{"compound": "manganese diboride", "space_group": "P6/mmm, #191", "system": "uniaxially strained by +1.2% along [0001]", "method": "DFT-PBEsol", "cell parameter a [angstrom]": 2.980, "unit cell dimension c [angstrom]": 2.916, "density [g/cm³]": 5.668, "mean NN distance [angstrom]": 1.899, "minimum first-shell distance around Mn [angstrom]": 2.255, "largest Mn–ligand distance in the first coordination shell [angstrom]": 2.255, "measured": "unstrained MnB2 (AlB2 type, P6/mmm): a = 3.007, c = 3.037 Å; unstrained MnB2 (P6/mmm): density = 5.344 g/cm³ (X-ray)"}
{"compound": "TlPbI3", "space_group": "Cmcm", "method": "DFT-r2SCAN", "cell parameter a [angstrom]": 4.662, "b [angstrom]": 15.23, "unit cell dimension c [angstrom]": 11.90, "density [g/cm³]": 6.227, "mean NN distance [angstrom]": 3.285, "minimum first-shell distance around Pb [angstrom]": 3.223, "measured": "a = 4.625, b = 14.885, c = 11.857 Å (diffraction, on the paper's own axes), density = 6.6 g/cm³ (measured density)"}
{"compound": "intermetallic PtNi₆Au", "space_group": "P4/mmm, #123", "system": "under biaxial strain of -2.25% in the (001) plane", "method": "DFT-PBEsol", "cell parameter a [angstrom]": 3.539, "unit cell dimension c [angstrom]": 7.429, "density [g/cm³]": 13.28, "mean NN distance [angstrom]": 2.502, "minimum first-shell distance around Ni [angstrom]": 2.502, "largest Ni–ligand distance in the first coordination shell [angstrom]": 2.594}
{"compound": "Sn₂CdS₃ (tin cadmium sulfide)", "space_group": "I4/mmm, #139", "system": "ordered variant in I4mm", "method": "DFT-r2SCAN", "cell parameter a [angstrom]": 4.075, "unit cell dimension c [angstrom]": 17.17, "density [g/cm³]": 5.195, "mean NN distance [angstrom]": 2.645}
{"compound": "CdLi₂SiSe₃Te", "space_group": "Cm, #8", "system": "at a pressure of 0.5 GPa", "method": "DFT-PBEsol", "cell parameter a [angstrom]": 8.298, "b [angstrom]": 8.121, "unit cell dimension c [angstrom]": 7.067, "density [g/cm³]": 4.390, "mean NN distance [angstrom]": 2.408, "average nearest-neighbor distance at the 4-coordinate Li site [angstrom]": 2.536}
{"compound": "intermetallic V₂Al₅Fe", "space_group": "Cmmm, #65", "method": "DFT-PBEsol", "cell parameter a [angstrom]": 5.318, "b [angstrom]": 8.004, "unit cell dimension c [angstrom]": 5.321, "density [g/cm³]": 4.291, "mean NN distance [angstrom]": 2.631, "minimum first-shell distance around Al [angstrom]": 2.603}
{"compound": "C₁₃H₆F₄O₄Te", "space_group": "P2₁2₁2₁, #19", "method": "rVV10", "remark": "doubtful", "cell parameter a [angstrom]": 6.353}
{"compound": "intermetallic Ag₅Al₄", "space_group": "Immm, #71", "method": "DFT-PBEsol", "cell parameter a [angstrom]": 3.846, "b [angstrom]": 8.673, "unit cell dimension c [angstrom]": 8.703, "density [g/cm³]": 7.406, "mean NN distance [angstrom]": 2.779}